Q: What does DFT (LDA) give for potassium fluoride (space group Fm-3m)?
A: The calculated minimum vertical band gap is 5.660 eV.
Experimentally, it has a band gap of 10.7 eV (rocksalt).

Q: What does SevenNet-0 (machine-learned potential) give for Al2Ni (space group Fm-3m)?
A: The polycrystalline P-wave velocity is 6.617 km s⁻¹, the transverse wave speed cT in a polycrystalline solid is 3.192 km s⁻¹ and the elastic Debye temperature θD is 434.6 K.

Q: What does DFT-r2SCAN give for MoO9Te2 (space group P4/mmm) (lattice fixed to that of W2MoO9)?
A: The near-Fermi-level density of states (DOS, window half-width ≈ 0.4 eV) is 0.128 states/eV per atom.

Q: What does DFT-PBEsol give for Ga2KNaO4 (space group P1)?
A: The average electron effective mass is 0.30 m_0.

Task: estimate the CHGNet 0.3.0 (machine-learned potential) result for In3AlSbAs3 (space group P3m1).
Answer: volume per atom 29.2 Å^3/atom

Task: estimate the DFT-r2SCAN result for Ga5AlAs3Sb3 (space group R3) (remark: doubtful: it includes the strain energy of another functional's geometry).
Answer: enthalpy of formation -0.31 eV/atom

Q: What does DFT-PBEsol give for TaMoN2 (space group Imm2)?
A: The volume per atom is 10.3 Å^3/atom.

Task: estimate the PW91 result for cubic LAO.
Answer: calculated minimum vertical band gap 3.648 eV
When LaAlO3 (R-3c) is measured, the band gap is 5.6 eV (single crystal, optical measurement).